When Gd2Mo2O7 (cubic pyrochlore, Fd-3m) is measured, the saturation moment per atom is 1.436 μB (powder, 2.5 K, magnetisation). We ran r2SCAN+U on Gd2Mo2O7 in I41/a and found that its magnetisation is 1.50 T and its lead of parallel spins over the best other order is 1 meV per magnetic atom.

When Fe2GeO5 in P2/m is calculated with HSE06, the energy of formation is -1.65 eV/atom.

We ran r2SCAN on TiWB2 in I41md and found that its net moment is 0.00 μB/atom.

We ran r2SCAN+rVV10 on GeSi2P4 in C2 and found that its density is 3.10 g/cm³, its energy above competing phases is 48 meV/atom and its cohesive energy is 4.08 eV/atom.

We ran r2SCAN on PdSi3 in Cmcm (non-spin-polarized) and found that its density is 4.29 g/cm³, its cohesive energy is 4.73 eV/atom and its states at Fermi level is 0.13 per eV per atom.

When HgAs2S4 in P1 is calculated with r2SCAN, the energy of formation is -0.16 eV/atom.

When Mn3O2S in C2/m is calculated with r2SCAN, the net moment is 0.00 μB/atom.

We ran r2SCAN on CuMnF4 in P21/c and found that its largest atomic moment is 4.08 μB, its magnetisation is 0.64 T and its lead of parallel spins over the best other order is 6 meV per magnetic atom.

When Cu3MnGa2Rh2O9 in P-6m2 is calculated with r2SCAN+U, the gain of the lowest order found, collinear or not, over the try's own is 15.7 meV per magnetic atom, the gain of a non-collinear order with the crystal held is 25.1 meV per magnetic atom, the angle between the nearest spins that lie on no one line is 120 °, the gain of a non-collinear order over the lowest collinear one is 15.7 meV per magnetic atom, the gain of a non-coplanar order over the lowest flat or collinear one is 0.0 meV per magnetic atom and the magnetisation with spins free to turn is 0.00 T.

When Ca3MoO5 in P3 is calculated with r2SCAN, the energy of formation is -2.79 eV/atom.

We ran r2SCAN on YIn3O6 in P31m and found that its net moment is 0.00 μB/atom.

When Li3CaCuTe3 in P21/m is calculated with HSE06, the calculated band gap is 2.61 eV.

We ran r2SCAN on CuHfVO5 in P-1 and found that its energy of formation is -2.57 eV/atom.

When MnBe3 in Pm-3m is calculated with r2SCAN, the density is 3.93 g/cm³, the energy above competing phases is 72 meV/atom, the cohesive energy is 3.77 eV/atom and the states at Fermi level is 0.32 per eV per atom.

When SrCaCl4F16 in P422 is calculated with r2SCAN+rVV10, the volume is 15.7 Å³/atom.

When pyrochlore Gd2Mn2O7 is calculated with r2SCAN+U, the net moment is 1.82 μB/atom.